DFT results

DFT (PBE) predicts that AlW₃C₂ in P6₃/mmc, hexagonal (keeping the Ta₃AlC₂ lattice) has an average nearest-neighbor distance of 2.285 Å and a mean first-shell distance ⟨R⟩ for the W site of 2.180 Å.
DFT (PBEsol) predicts that an isolated sheet of SnGeSe₄ (biaxially strained in plane by +2.4%) (remark: doubtful) has an electron effective mass of 0.36 m0.
DFT (r2SCAN) predicts that Sn₄SeTe₃ in C2/m, monoclinic (keeping the Ge₄SeTe₃ lattice) has a theoretical VBM–CBM gap of 0.0 eV.
PBE+D3 gives SnIn₂Ag₄Sb in Pmm2, orthorhombic (at 3 GPa) a volume per atom of 21 Å^3/atom.
rev-vdW-DF2 gives TiZr₂HfO₈ in I4̄2m, tetragonal (under uniaxial strain of +1.5% in the [110] direction) a hole effective mass (harmonic mean over directions) of 1.674 m0.
When HgLi (Pm-3m) is measured, the formation enthalpy is -87 kJ/mol (291 K, thermochemical data quoted from Bichowsky and Rossini). PBE+D3 gives CsCl-type HgLi a formation energy per atom of -0.4 eV/atom.
DFT (PBEsol) gives InAlAs₂ in P3̄m1, trigonal (remark: doubtful: it includes the strain energy of another functional's geometry) a formation energy per atom of 0.1 eV/atom.
PET-MAD-S 1.6+D3(BJ) (machine-learned potential) predicts that Sn₂TiS₄Se₂ in P3̄m1, trigonal has a formation energy per atom of -0.8 eV/atom.